Simulation summary

In experiments on unstrained PbTiO3 (P4mm), the volume is 12.63 Å³/atom (diffraction). With PBE, we obtain for tetragonal perovskite PbTiO3 (+1.6% strain applied along the [001] axis) a cell volume per atom of 14.2 A^3/atom.
With PBE, we obtain for MnNi (No. 166) (lattice fixed to that of MoNi) a mean carrier speed at the Fermi energy of 2.753 10⁵ m/s, a near-EF spin polarization of -29.46 % and a largest local spin magnetic moment μ_spin of 3.145 μB.